DFT results

Task: estimate the HSE06 hybrid DFT result for trigonal Co8 H64 In1 La7 Li16 (P-3m1).
Answer: theoretical band gap 2.20 eV

Q: What does r2SCAN meta-GGA give for BaB3N4H (Pnma)?
A: The crystal density is 3.19 g/cm3, the energy relative to competing phases is 27 meV atom⁻¹ and the cohesive energy per atom is 5.84 eV atom⁻¹.

Q: What does HSE06, as a correction to r2SCAN+rVV10 give for the (100) surface of orthorhombic InO(OH) (indium oxyhydroxide) (Pmn2$_{1}$)?
A: The HSE06-calculated ionization energy (IE) is 7.25 eV and the EA (HSE06) is 3.54 eV.

Task: estimate the r2SCAN meta-GGA result for CuZn16Sn8Si8P31 (P1).
Answer: crystal density 4.06 g/cm3, energy relative to competing phases 42 meV atom⁻¹ and cohesive energy per atom 3.35 eV atom⁻¹

Q: What does a search for hops corrected in HSE06 (with a learned potential, which alone relaxed some or all structures) give for lead-tin yellow type I (Pb$_{2}$SnO$_{4}$) (P4$_{2}$/mbc) (ion: Cu, by: interstitial, directions: 1)?
A: The lowest barrier to long-range interstitial Cu migration with the HSE06 hybrid functional is 0.91 eV.

Q: What does r2SCANh give for triclinic Ag1 Bi1 In14 La16 O48 (P-1)?
A: The formation energy per atom is -2.73 eV atom⁻¹.

Q: What does r2SCAN+rVV10 give for the (001) surface of tetragonal Lu1 Sb2 Sc1 (P4/mmm)?
A: The surface energy σ is 0.77 J m-2.

Task: estimate the r2SCAN meta-GGA result for ScCo6Ge6 (P6/mmm).
Answer: volume per atom 12.8 A^3/atom

Q: What does HSE06 hybrid DFT give for trigonal P2 Ra2 S6 (P-3m1)?
A: The theoretical direct band gap is 2.91 eV.

Q: What does r2SCAN meta-GGA give for orthorhombic S5 Sc7 Si1 (Cmcm)?
A: The net spin moment is 0.00 μB per atom.

Task: estimate the r2SCAN+rVV10 result for I-copper tungsten selenide.
Answer: formation energy per atom -0.36 eV atom⁻¹

Task: estimate the r2SCAN meta-GGA result for cubic Cu7 Se4 (P-43m).
Answer: bulk elastic modulus 84 GPa

Q: What does r2SCAN meta-GGA give for orthorhombic Hf1 Ir1 Sc2 (Cmcm)?
A: The volume per atom is 20.9 A^3/atom.

Task: estimate the r2SCAN meta-GGA result for cubic ordered NiGa$_{0.5}$Al$_{0.5}$ (Fm-3m).
Answer: crystal density 7.54 g/cm3, energy relative to competing phases 22 meV atom⁻¹, cohesive energy per atom 4.44 eV atom⁻¹ and density of states at the Fermi level 0.40 per eV per atom

Task: estimate the HSE06 hybrid DFT result for orthorhombic Cs1 Ga1 Sb4 (Pnma).
Answer: theoretical band gap 0.88 eV

Task: estimate the r2SCAN meta-GGA result for the (001) surface of Y2MoN4 (Pnma).
Answer: surface energy σ 1.46 J m-2

Task: estimate the RPBE result for the (001) surface of Sc4Rh3Sn (Amm2) (remark: on the second side of (001), next to Rh and Sc, at a higher saddle than the lowest, with the bond at 1.85 Å).
Answer: N$_{2}$ dissociation TS energy (RPBE) 0.99 eV

Q: What does HSEsol give for monoclinic As4 Cs20 F8 Po1 S15 (Cm)?
A: The theoretical band gap is 2.56 eV.

Task: estimate the DFT (PBEsol) result for monoclinic Hf$_{3}$N$_{4}$ (hafnium(IV) nitride) (C2/m).
Answer: volume per atom 12.9 A^3/atom
When Hf3N4 (I-43d) is measured, the volume is 10.75 Å³/atom (diffraction).

Task: estimate the r2SCAN+rVV10 result for tetragonal Ge8 Na1 Nb2 Sb8 Ta6 (P4/nmm).
Answer: mean specific surface energy of the Wulff polyhedron 0.56 J m-2, surface area fraction of the dominant form on the equilibrium crystal shape 76 %, Wulff shape flatness 6.19, Wulff shape elongation 1, equilibrium crystal shape (ECS) sphericity Ψ 0.56 and nanoparticle formation energy (size 5 nm) -0.127 eV atom⁻¹

Q: What does r2SCAN meta-GGA give for triclinic Li1 Mg1 O6 Sc1 Te1 (P1)?
A: The formation energy per atom is -2.42 eV atom⁻¹.

Task: estimate the DFT (PBEsol) result for trigonal Bi2 C3 Hf2 Zr2 (P-3m1).
Answer: volume per atom 17.6 A^3/atom

Task: estimate the HSE06 hybrid DFT result for kyawthuite (bismuth antimonate) (C2/c).
Answer: volume per atom 13.2 A^3/atom
In the lab, it shows a volume of 12.86 Å³/atom (293 K, diffraction).

Q: What does r2SCAN meta-GGA give for tetragonal Co4 Ge7 Sc4 (I4/mmm) (elements: metals)?
A: The E$_{form}$ of the lowest-energy stoichiometric antisite pair is 1.96 eV.

Q: What does r2SCAN+U give for Ca3ZnFe12Ti16O48 (Cm) (remark: the magnetic order is undecided)?
A: The net spin moment is 0.60 μB per atom.

Q: What does DD-r2SCANH with spin-orbit coupling give for rhombohedral In1 K1 O2 (R-3m)?
A: The difference between the lowest direct and fundamental band gaps (E$_{dir}$ − E$_{g}$) in DD-r2SCANH is 0.14 eV.

Task: estimate the r2SCAN meta-GGA result for rhombohedral Hf5 N9 Y6 (R-3m).
Answer: crystal density 8.88 g/cm3, energy relative to competing phases 33 meV atom⁻¹, cohesive energy per atom 6.74 eV atom⁻¹ and density of states at the Fermi level 0.26 per eV per atom

Task: estimate the the study of doping limits (r2SCAN, against HSE06's band edges) result for hexagonal BaSnO$_{3}$ (barium tin oxide) (P6$_{3}$/mmc).
Answer: p-type dopability limit above the valence band edge 1.12 eV and n-type doping limit below the conduction band minimum -0.39 eV

Q: What does r2SCAN meta-GGA give for half-Heusler MnCoSb (F-43m)?
A: The crystal density is 7.83 g/cm3, the energy relative to competing phases is 50 meV atom⁻¹, the cohesive energy per atom is 3.62 eV atom⁻¹ and the density of states at the Fermi level is 0.68 per eV per atom.

Q: What does G0W0 with the Bethe-Salpeter equation (from r2SCAN) give for Sn2O3 (R-3) (remark: estimated for the indirect exciton, with the direct one at 3.95 eV)?
A: The theoretical optical bandgap at the G0W0/BSE level is 3.69 eV.

Q: What does r2SCAN+U give for triclinic Fe1 Ge1 K2 O9 Si2 (P-1)?
A: The maximum atomic magnetic moment μ$_{max}$ is 3.53 μB, the saturation magnetic polarisation J$_{s}$ is 0.00 T and the energy advantage of parallel spin alignment over the best alternative arrangement is -6 meV per magnetic atom.

Q: What does r2SCAN meta-GGA give for the (010) surface of BiNbO4 (C2/c)?
A: The surface energy σ is 0.49 J m-2.